Calculated properties

- MgS (P63/mmc): r2SCAN strongest infrared line 334 cm⁻¹, strength of the strongest infrared line 514 km/mol per formula unit, strength per volume of all the infrared lines 21.65 km/mol per Å³, highest vibration at Γ, without the longitudinal shift 334 cm⁻¹ [measured: MgS (Fm-3m): highest zone-centre phonon = 240 cm⁻¹ (infrared spectroscopy)]
- CsSH (I4/m, No. 87): r2SCAN strongest infrared line 2532 cm⁻¹, strength of the strongest infrared line 230 km/mol per formula unit, strength per volume of all the infrared lines 5.43 km/mol per Å³, share of the strongest infrared line in the strength of all 54 %, highest vibration at Γ, without the longitudinal shift 2537 cm⁻¹
- CrLi₄F₇ (F-43m, No. 216): PBE+U strongest infrared line 420 cm⁻¹, strength of the strongest infrared line 2844 km/mol per formula unit, strength per volume of all the infrared lines 24.75 km/mol per Å³, share of the strongest infrared line in the strength of all 79 %, highest vibration at Γ, without the longitudinal shift 647 cm⁻¹
- AlPb₂Cl₇ (Pmn2₁, No. 31): r²SCAN+rVV10 strongest infrared line 496 cm⁻¹, strength of the strongest infrared line 339 km/mol per formula unit, strength per volume of all the infrared lines 8.55 km/mol per Å³, share of the strongest infrared line in the strength of all 14 %, highest vibration at Γ, without the longitudinal shift 512 cm⁻¹
- RhO₂H (Pmn2₁, No. 31): r2SCAN strongest infrared line 1753 cm⁻¹, strength of the strongest infrared line 3471 km/mol per formula unit, strength per volume of all the infrared lines 202.14 km/mol per Å³, highest vibration at Γ, without the longitudinal shift 1753 cm⁻¹
- AuRbSe (Cmcm, No. 63): r²SCAN+rVV10 strongest infrared line 222 cm⁻¹, strength of the strongest infrared line 48 km/mol per formula unit, strength per volume of all the infrared lines 1.61 km/mol per Å³, share of the strongest infrared line in the strength of all 32 %, highest vibration at Γ, without the longitudinal shift 235 cm⁻¹
- Bi2GaAlO6 (Pm): r²SCAN+rVV10 (remark: with a line 90% as strong at 266 cm⁻¹) strongest infrared line 463 cm⁻¹
- CoGeB₂O₆ (R-3, No. 148): PBE+U strongest infrared line 1206 cm⁻¹, strength of the strongest infrared line 5317 km/mol per formula unit, strength per volume of all the infrared lines 94.30 km/mol per Å³, share of the strongest infrared line in the strength of all 62 %, highest vibration at Γ, without the longitudinal shift 1206 cm⁻¹